TiRh in P4/mmm by AM05 -> net moment 0.00 μB per atom
MgZn2-type ScFe2 by HSEsol -> net moment 1.34 μB per atom [expt.: net moment = 0.773 μB/atom (at 4 K, from magnetisation isotherms, on a powder)]
Heusler Ni2MnIn by LDA -> net moment 0.99 μB per atom [expt.: saturation moment per atom = 1.1 μB]
tetragonal spinel Mn3O4 by SCAN (remark: in its own antiferromagnetic order) -> net moment 0.00 μB per atom [expt.: saturation moment per atom = 0.264 μB (body-centred tetragonal, 0 K)]
Ti5Ge3 in P6_3/mcm, hexagonal by PBE -> net moment 0.00 μB per atom
rocksalt CeN by r²SCAN -> net moment 0.36 μB per atom
Ti3SiC2 in P63/mmc by revPBE -> net moment 0.00 μB per atom
FeCr2O4 in Fd-3m by revTPSS (remark: in its own antiferromagnetic order) -> net moment 0.00 μB per atom [expt.: saturation moment per atom = 0.12 μB (spinel, 4.2 K, at 10 kOe)]
hexagonal Pd2Ge in P-62m by B3LYP -> net moment 0.00 μB per atom
GdPdBi in F-43m, cubic by r²SCAN0 (remark: in its own antiferromagnetic order) -> net moment 0.00 μB per atom
WTe2 in Pmn21 by BLYP (remark: it relaxed far from the starting structure) -> net moment 0.00 μB per atom
YFe3 in R-3m, rhombohedral by r²SCAN -> net moment 1.64 μB per atom [expt.: saturation moment per atom = 1.25 μB]
CoS2 in Pa-3, cubic by BEEF-vdW -> net moment 0.33 μB per atom [expt.: saturation moment per atom = 0.2933 μB (single crystal, 4.2 K, magnetization)]
ilmenite-type NiTiO3 by rev-vdW-DF2 (remark: in its own antiferromagnetic order) -> net moment 0.00 μB per atom [expt.: saturation moment per atom = 0.446 μB (in a saturating field, 1.5 K, pulsed-field magnetisation)]
Heusler Ni2MnSn in Fm-3m, cubic by optB88-vdW -> net moment 1.00 μB per atom [expt.: saturation moment per atom = 1.012 μB (saturation magnetisation)]
tetragonal CsO2 by vdW-DF-cx -> net moment 0.33 μB per atom